compound  symmetry  observed  method  result
MoAlLa2O6  No. 148  -  r2SCAN  formation energy -3.18 eV per atom
beryllium silicate  No. 82  Be2SiO4 (R-3): volume = 8.82 Å³/atom (diffraction)  PBE  volume 8.8 Å³ per atom
AlCu3  No. 139  -  r2SCAN  net magnetic moment 0.00 μB per atom
ScFeLiS3  No. 36  -  r2SCAN+rVV10  largest atomic moment 3.18 μB; magnetisation 0.00 T; lead of parallel spins over the best other order -57 meV per magnetic atom
Be2PN3  No. 36  -  r2SCAN  density 3.23 g/cm³; energy above competing phases -164 meV/atom; cohesive energy 5.39 eV/atom
Si3Br7  No. 148  -  r2SCAN+rVV10  volume 29.9 Å³ per atom
BaTcCl6  I-4  -  r2SCAN+rVV10  largest atomic moment 2.04 μB; magnetisation 0.00 T; lead of parallel spins over the best other order -9.7 meV per magnetic atom
Bi7Mg8Gd2  No. 166  -  PBE  largest atomic moment 6.89 μB; magnetisation 0.00 T; size of the spin polarisation at Fermi level 0.0 %; lead of parallel spins over the best other order -5 meV per magnetic atom
InAuMg  No. 189  -  r2SCAN  bulk modulus 76 GPa
V2NbN  No. 20  -  PBEsol  formation energy -0.82 eV per atom
MnBeRb2F6  No. 225  -  r2SCAN  largest atomic moment 4.29 μB; magnetisation 0.00 T; lead of parallel spins over the best other order -1 meV per magnetic atom
CdSrK2Sb2  No. 26  -  r2SCAN+rVV10  formation energy -0.78 eV per atom
Zr2Cs3Cl9  No. 167  -  r2SCAN+rVV10  net magnetic moment 0.00 μB per atom
La2Ti3O9  I4mm  -  r2SCAN+U  net magnetic moment 0.00 μB per atom
RaP2F12  No. 2  -  DD-r2SCANH with spin-orbit coupling  calculated band gap 14.29 eV
In2IrO6  P42/mnm  -  r2SCAN  calculated band gap 0.12 eV